With r2SCAN meta-GGA, we obtain for NbO₆TiY (P2₁/c) an E_f of -3.41 eV per atom.
With r2SCAN meta-GGA, we obtain for VRh (Cmmm) a γ (most stable face and termination) of 2.38 J m-2 and a work function Φ for the most stable facet and termination of 4.94 eV.
Calculations on the (011) facet of Ba₂Sb₃ (P2₁/c) with r2SCAN+rVV10 yield a surface formation energy of 0.56 J m-2.
Calculations on the (112) surface of PrMg6Si2 (P4/mmm) with RPBE (remark: on (112), N next to Mg, H to Si) yield a final-state energy EFS for NH₃ dissociation (adjacent fragments, RPBE) of -0.66 eV.
Calculations on Cu3SiO4 (I-42m) with r2SCAN+U yield a net magnetic moment μ of 0.00 μB per atom.
With r2SCAN+rVV10, we obtain for In24CrAs7Te24 (Cm) an E_f of -0.34 eV per atom.
With RPA, on RPBE's structures, we obtain for the (101̄1) facet of Ag₂BaZn₃ (P6/mmm) (sites: 2) (remark: relaxed again to a volume 9% larger than its try's) a RPA adsorption energy of CO of -0.06 eV.
With r2SCAN+U, we obtain for Mn6AuAs7O24 (P21/m) an E_f of -1.61 eV per atom.
Calculations on Cs₄O₄Os (C2/m) with r2SCAN meta-GGA yield a highest magnetic moment on any atom of 0.81 Bohr magnetons, a saturation magnetization of 0.00 T and a min(E_non-FM) − EFM of -1 meV per magnetic atom.
Calculations on substitutional Zn on the Ag site in AgCa₂O₆Ta (P2₁/m) with the study of a defect in HSE06 (with r2SCAN's lattice and size correction) yield a HSE06 donor charge transition level below the conduction band minimum of 0.61 eV, a defect acceptor ionization energy EA − EV calculated with HSE06 of 1.16 eV and a deepest defect energy level above the VBM or below the CBM, whichever is closer (DFT-HSE06) of 0.68 eV.
Calculations on the (110) facet of manganese metasilicate (C2/c) with r2SCAN meta-GGA yield a surface formation energy of 0.83 J m-2.
Calculations on the (111) surface of Ac3VN5 (I4/mcm) with r2SCAN meta-GGA yield a surface formation energy of 0.94 J m-2.
With r2SCAN meta-GGA, we obtain for the (100) facet of CuN₃₂Ta₁₅Zn₈ (C2) (remark: may be polar) a surface formation energy of 1.25 J m-2.
With r2SCAN+rVV10, we obtain for the (001) facet of Hg₄SeTe₃ (I4̄2m) a surface formation energy of 0.24 J m-2.
Calculations on Cl at an interstitial site in C₃HfTi₂ (Immm) with r2SCAN meta-GGA yield a Cl-induced change in net cell magnetic moment (one atom added) of 0.00 Bohr magnetons.
Calculations on AsCaPd₂ (Pnma) with r2SCAN, for its lowest face yield a specific surface energy of 0.85 J m-2 and a workfunction ϕ of 3.92 eV.
With r2SCAN+rVV10, we obtain for AgMgGaSe3 (I-42d) a bulk modulus B of 56 GPa.
Calculations on α-yttrium pyrosilicate (P1̄) with r2SCAN meta-GGA yield a modulus of elasticity in shear of 56 GPa and a Young's modulus of 148 GPa. In experiments on Y2Si2O7 (C2/m), the shear modulus is 65 GPa and the Young's modulus is 170 GPa.
Calculations on the (110) surface of MnGa2Se4 (I-4) with r2SCAN meta-GGA (remark: may be polar) yield a surface formation energy of 0.56 J m-2.
Calculations on CoSi15(CN2)8N16 (P1) with r2SCAN meta-GGA yield a modulus of elasticity in shear of 36 GPa and a Young's modulus of 95 GPa.
Calculations on the (111) facet of Al₂Au₂Ce (P4/nmm) with r2SCAN meta-GGA yield a work function Φ of 3.81 eV.
Calculations on Ho2Ge2O7 (Fd-3m) with r2SCAN meta-GGA yield a modulus of elasticity in shear of 128 GPa and a Young's modulus of 323 GPa.
Calculations on Au2SnSe2S (Cmc21) with HSE06+D3 yield a calculated Eg^dir of 0.60 eV, a calculated Eg (with SOC) of 0.37 eV, a crystal density of 7.95 g/cm³ and an E_hull (compound itself excluded from the hull) of 180 meV per atom.
Calculations on Bi₂CuKS₄ (Cmc2₁) with r2SCAN meta-GGA yield a cell volume per atom of 24.9 A^3/atom. As measured, it has a volume of 24.71 Å³/atom (diffraction).